DFT results

When NiSe (P63/mmc) is measured, the volume is 15.55 Å³/atom (diffraction). According to r2SCAN+rVV10, NiSe (nickel selenide) in P63/m, No. 176 has a volume of 20.9 A^3/atom.
At the PBEsol level, intermetallic WCo2Pt in P4/mmm, No. 123 shows a volume of 12.5 A^3/atom.
At the MACE-MPA-0 (machine-learned potential) level, intermetallic ScPt5 in P6/mmm, No. 191 shows a volume of 17.9 A^3/atom.
At the PET-OMAD-S (machine-learned potential) level, Ti3Au3Zn3Al2Ga in P-1 shows a volume of 15.3 A^3/atom.
At the HSE06 level, CuPd2CaSrGe3 in P1, No. 1 shows a volume of 20.5 A^3/atom.
According to r2SCAN+SOC, Mg2Pt in I4/mcm has a volume of 18.7 A^3/atom.
At the MS1 level, LiHSe in Ama2 shows a volume of 18.2 A^3/atom.
According to r2SCAN+rVV10, LaNiRhSn2 in P4/nmm has a volume of 20.6 A^3/atom.
At the PBEsol level, intermetallic Pd7Ni5 in C2/m, No. 12 shows a volume of 13.0 A^3/atom.
At the GFN1-xTB (tight binding) level, Al5As2P2Sb in Imm2, No. 44 shows a volume of 22.0 A^3/atom.
According to PET-MAD-S 1.6 (machine-learned potential), Sn2Ge3Se4Te in Cm, No. 8 has a volume of 26.6 A^3/atom.
At the r2SCAN level, SrPdZnGe2 (strontium palladium zinc germanide) in I-4m2, No. 119 shows a volume of 19.8 A^3/atom.
At the BEEF-vdW level, intermetallic ZrTaCo3Ni in R3m, No. 160 shows a volume of 13.4 A^3/atom.
According to r2SCAN, intermetallic HfPtZn in P21/m, No. 11 has a volume of 17.0 A^3/atom.
At the r2SCAN level, CaY2O4 (calcium yttrium oxide) in Fd-3m, No. 227 shows a volume of 15.9 A^3/atom.
According to HSE06+D3, TeP2O6F2 in P-3, No. 147 has a volume of 14.6 A^3/atom.
According to PBEsol, La2RhFeSi4 (lanthanum rhodium iron silicide) in Pm, No. 6 has a volume of 18.0 A^3/atom.
At the PBEsol level, HfZr7N4 (hafnium zirconium nitride) in P3m1, No. 156 shows a volume of 15.9 A^3/atom.
According to PET-OMat-S (machine-learned potential), intermetallic Pu2Pd2In in P4/mbm, No. 127 (remark: not the ground state) has a volume of 22.8 A^3/atom.
At the PBEsol level, intermetallic CaMg5La4 in P4/mmm, No. 123 shows a volume of 30.0 A^3/atom.
At the r2SCAN level, CaCo2N2 (calcium cobalt nitride) in I4/mcm, No. 140 shows a volume of 13.7 A^3/atom.
According to PET-MAD-S 1.6 (machine-learned potential), LiSnS2 in R-3m has a volume of 19.5 A^3/atom.
At the HSE06+D3 level, Al3In3Se2Te4 in Cm, No. 8 shows a volume of 32.4 A^3/atom.
According to HSE06, Na4H4Cl5F3 in Cm, No. 8 has a volume of 18.3 A^3/atom.